| crystal | space group | system | method | remark | maximum zone-center phonon frequency (no LO-TO splitting) [1/cm] | lab value |
|---|---|---|---|---|---|---|
| MgZnSn₂O₆ | R3 | - | SevenNet-0 (machine-learned potential) | without LO-TO splitting | 585 | - |
| lithium zinc nitride | F-43m | - | PBEsol+D3 | without LO-TO splitting | 492 | - |
| h-scandium nitride | P6₃/mmc | - | DFT (LDA) | without LO-TO splitting | 520 | ScN (Fm-3m): highest zone-centre phonon = 340.7 cm⁻¹ (film, spectroscopic ellipsometry) |
| YLuO₃ | P3m1 | -3% (0001) biaxial strain | DFT-PBE | without LO-TO splitting | 539 | - |
| InGaSe₂ | R3m | at the lattice parameters of InGaS₂ | PBE+D3(BJ) | without LO-TO splitting | 287 | - |
| Ba₂CaSn₃O₉ | P-3m1 | - | SevenNet-0 (machine-learned potential) | without LO-TO splitting | 739 | - |
| Ba₂AgSb | Fm-3m | -1% (110) biaxial strain | MACE-MPA-0 (machine-learned potential) | without LO-TO splitting | 95 | - |
| HgZn₂SeTe₂ | P3m1 | pressure: 2 GPa | DFT-PBEsol | without LO-TO splitting | 201 | - |
| IrRh | P4/mmm | -2.25% biaxial strain in the (001) plane | DFT-r2SCAN | without LO-TO splitting | 219 | - |
| SnPbSi2O8 | Imm2 | - | MACE-MPA-0+D3(BJ) (machine-learned potential) | without LO-TO splitting | 814 | - |
| Zr₂Rh₄AlAs | R-3m | - | PET-OMAD-S (machine-learned potential) | without LO-TO splitting | 331 | - |
| Au₄NF | P-43m | pressure: 5 GPa | PET-MAD-S 1.6 (machine-learned potential) | without LO-TO splitting | 703 | - |